[r²SCAN-L] stannite copper cadmium germanium selenide: theoretical largest energy gap near the Fermi level = 0.266 eV, theoretical highest occupied to lowest unoccupied eigenvalue gap = 0.041 eV [experiment: band gap 1.2 eV (tetragonal stannite, single crystal, 300 K, optical absorption)]
[HISS] In₃Ga₂Al₂Sb₇ (space group Cm): theoretical largest energy gap near the Fermi level = 0.821 eV, theoretical highest occupied to lowest unoccupied eigenvalue gap = 0.821 eV
[r2SCAN meta-GGA] arsenopyrite-type iridium dinitride, Nb_Ir, with 6.25% niobium: theoretical largest energy gap near the Fermi level = 0.382 eV, theoretical highest occupied to lowest unoccupied eigenvalue gap = 0.382 eV
[r²SCAN0] Hg2SeTe (space group R3m), neutral Se interstitial, 32-atom cell: theoretical largest energy gap near the Fermi level = 1.344 eV, theoretical highest occupied to lowest unoccupied eigenvalue gap = 1.344 eV
[B1WC] Ag₂ZnSiO₄ (space group Pc), S_O (site 1 of 4), substitution level 1/16: theoretical largest energy gap near the Fermi level = 1.499 eV, theoretical highest occupied to lowest unoccupied eigenvalue gap = 1.499 eV
[TPSS] La₂Se₂HF (space group P6̄m2), Cd_La (next to 3 H), substitution level 1/8: theoretical largest energy gap near the Fermi level = 1.711 eV, theoretical highest occupied to lowest unoccupied eigenvalue gap = 0.000 eV
[HISS] SnPt₂SSe₅ (space group P3m1), Se_Pt⁰ (next to 6 Se), 36-site supercell: theoretical largest energy gap near the Fermi level = 0.696 eV, theoretical highest occupied to lowest unoccupied eigenvalue gap = 0.696 eV
[rVV10] GaS (gallium monosulfide) (space group R3̄m), I_S, substitution level 1/14: theoretical largest energy gap near the Fermi level = 0.860 eV, theoretical highest occupied to lowest unoccupied eigenvalue gap = 0.000 eV [experiment: GaS (3-layer polytype, R-3m): band gap 2.55 eV (film, room-temperature photoluminescence)]